Simulation summary

Q: What does rev-vdW-DF2 give for NaCl?
A: The modulus of elasticity in shear (isotropic) is 16.3 GPa, the isotropic Young's modulus is 40.4 GPa, the effective isotropic Poisson ratio is 0.243, the elastic stiffness coefficient c11 is 57.4 GPa, the elastic stiffness coefficient c12 is 10.7 GPa and the elastic stiffness coefficient c13 is 10.7 GPa.
When it is measured, the shear modulus is 15 GPa (300 K), the Young's modulus is 40 GPa (rock salt), the Poisson's ratio is 0.252 (rock salt, 297 K, Hill average from single-crystal constants, resonance), the C11 is 48.7 GPa (single crystal, 298 K, adiabatic) and the C12 is 12.4 GPa (rock-salt, single crystal, 298 K).

Task: estimate the OFR2 result for MgS [F-43m].
Answer: formation energy from the elements -1.5 eV/atom
Experimentally, MgS (Fm-3m) has a formation enthalpy of -1.793 eV/atom (298.15 K).

Q: What does r2SCAN0 give for BaAl4Se7 [Pc] (on the r2SCAN+rVV10 structure)?
A: The calculated E_gap is 4.3 eV.

Task: estimate the r2SCAN-L result for AuTeI [P2_1/c, #14].
Answer: lattice constant a 7.645 Å, b 7.837 Å, unit-cell edge length c 7.342 Å and ∠(a, c) 105.81 °
Experiment gives it a = 7.313, b = 7.624, c = 7.255 Å (crystal structure determination, on the paper's own axes).

Task: estimate the HSEsol result for Bi3FeMo2O12 [C2/c, #15].
Answer: calculated E_gap 3.5 eV

Q: What does DFT (PBE) give for LiCa3OsO6 [R-3c]?
A: The average volume per atom is 12 Å^3/atom.
Experimentally, LiCa3OsO6 (R-3c) has a volume of 12.17 Å³/atom (290 K, diffraction).

Task: estimate the r2SCAN+D4 result for KVO3 [Pbcm, #57].
Answer: average volume per atom 15 Å^3/atom
Experimentally, it has a volume of 15.87 Å³/atom (diffraction).

Q: What does HSE06 hybrid DFT give for DyVO4 [I41/amd] (on the r2SCAN structure) (remark: 4f levels left out)?
A: The calculated E_gap is 4.5 eV.
Experimentally, DyVO4 (I41/amd) has an optical gap of 3.72 eV (roughly, at an unstated temperature, by diffuse reflectance, on a polycrystal).

Q: What does r2SCAN+D3 give for monoclinic Cu2GeS3?
A: The lattice constant a is 6.385 Å, the b is 11.151 Å, the unit-cell edge length c is 6.402 Å and the ∠(a, c) is 109.02 °.
Experiment gives it a = 5.3 Å (on the paper's own axes).

Task: estimate the HSE06 hybrid DFT result for CdSiP2 [I-42d] (remark: without LO-TO splitting).
Answer: highest Γ-point phonon frequency 489 cm-1

Task: estimate the AM05 result for Cs2AgF4 [Cmce].
Answer: lattice constant a 14.274 Å, b 6.540 Å and unit-cell edge length c 6.539 Å

Q: What does HSE06 hybrid DFT give for α-CsCl [Pm-3m, #221]?
A: The average volume per atom is 36 Å^3/atom.
In experiments on it, the volume is 35.04 Å³/atom (diffraction).

Q: What does SCAN give for V5Si3 [I4/mcm, #140]?
A: The lattice constant a is 9.349 Å and the unit-cell edge length c is 4.702 Å.
In the lab, V5Si3 (I4/mcm) shows a = 9.428, c = 4.755 Å (tetragonal).

Q: What does r2SCANh give for LaV2Al20 [Fd-3m, #227]?
A: The θD is 584 K.
Measurements on it find a Debye temperature of 430 K (CeCr2Al20-type cubic, powder, calorimetric, heat capacity).

Q: What does r2SCAN+rVV10 give for CaMn2O4 [Pbcm, #57]?
A: The lattice constant a is 3.143 Å, the b is 9.890 Å and the unit-cell edge length c is 9.649 Å.
As measured, it has a = 3.149, b = 9.98, c = 9.66 Å (280 K, diffraction, on the paper's own axes).

Task: estimate the OFR2 result for beta-GaS [P63/mmc].
Answer: lattice constant a 3.574 Å and unit-cell edge length c 15.896 Å
Experiment gives it a = 3.57, c = 15.4 Å (hexagonal).

Task: estimate the B3LYP result for perovskite ErFeO3.
Answer: ε(0) 31

Task: estimate the PBE0 result for TlAgSe2 [P-31m, #162].
Answer: formation energy from the elements 0.0 eV/atom

Q: What does r2SCAN meta-GGA give for alpha-KNO3 [Pnma, #62] (remark: of the electrons alone, at long wavelengths)?
A: The optical refractive index is 1.44 and the linear birefringence is 0.162.
In the lab, KNO3 (Pnma) shows a refractive index of 1.335 (at 589 nm, lower of two listed indices) and a size of the birefringence of 0.17 (orthorhombic nitre, at 589 nm).

Q: What does HSE06+D3 give for monoclinic GaTe?
A: The lattice constant a is 16.923 Å, the b is 4.049 Å, the unit-cell edge length c is 10.240 Å and the ∠(a, c) is 102.78 °.
As measured, GaTe (C2/m) has a = 17.404, b = 4.077, c = 10.456 Å (on the paper's own axes).

Q: What does r2SCAN meta-GGA give for rock-salt PbS?
A: The average volume per atom is 27 Å^3/atom.
In experiments on PbS (Fm-3m), the volume is 25.86 Å³/atom (120 K, diffraction).

Task: estimate the r2SCAN+D3 result for K2Si4O9 [P63/m].
Answer: lattice constant a 6.582 Å and unit-cell edge length c 9.512 Å
Experiment gives K2Si4O9 (P63/m) a = 6.612, c = 9.51 Å (diffraction).

Q: What does HSE06 hybrid DFT give for cubic CaF2 (remark: of the electrons alone, at long wavelengths)?
A: The optical refractive index is 1.45 and the linear birefringence is 0.000.
As measured, CaF2 (Fm-3m) has a refractive index of 1.43 (typical value). As measured, CaF2 (Fm-3m) has a size of the birefringence of 0.0025 (evaporated film, from columnar microstructure, optic axis normal to film).

Task: estimate the vdW-DF-cx result for Tl2SnS3 [C2/m, #12].
Answer: average volume per atom 27 Å^3/atom
Measurements on it find a volume of 27.15 Å³/atom (diffraction).

Q: What does MS2 give for pyrochlore Yb2Ti2O7?
A: The calculated E_gap is 0.6 eV.

Q: What does r2SCAN+D4 give for pyrite-type MnSe2 [Pa-3]?
A: The spin moment per Mn atom is 4.32 μB.
When MnSe2 (Pa-3) is measured, the ordered moment is 5 μB (cubic, for Mn, 4.2 K).

Q: What does r2SCAN+rVV10 give for PrAlO3 [R-3c]?
A: The bulk elastic modulus is 210 GPa.

Q: What does r2SCAN+rVV10 give for KBO2 [R-3c, #167]?
A: The formation energy from the elements is -2.5 eV/atom.
Experimentally, it has a formation enthalpy of -2.543 eV/atom (298.15 K).

Task: estimate the r2SCAN-L result for pyrite-type SiAs2 [Pa-3, #205].
Answer: average volume per atom 19 Å^3/atom
Experiment gives SiAs2 (Pa-3) a volume of 18.21 Å³/atom (diffraction).

Q: What does PBE+D3 give for spinel ZnCr2S4 [Fd-3m, #227] (remark: D3 may have made this false; in its own antiferromagnetic order)?
A: The total magnetic moment per atom is 0.0 Bohr magnetons per atom.
When it is measured, the saturation moment per atom is 0.8571 μB (single crystal, in a saturating field, 1.5 K, pulsed-field magnetisation).

Task: estimate the BEEF-vdW, with its ensemble's spread result for Ni3B [Pnma, #62].
Answer: formation energy from the elements -0.2 eV/atom
As measured, Ni3B (Pnma) has a formation enthalpy of -88.9 kJ/mol, or -0.23 eV/atom (orthorhombic, 298 K).

Q: What does revPBE+D3 give for spinel ZnFe2O4 [Fd-3m]?
A: The calculated smallest direct gap is 0.42 eV.
Measurements on it find a smallest direct gap of 2.33 eV (spinel, ceramic, optical, partially inverted spinel, diffuse reflectance).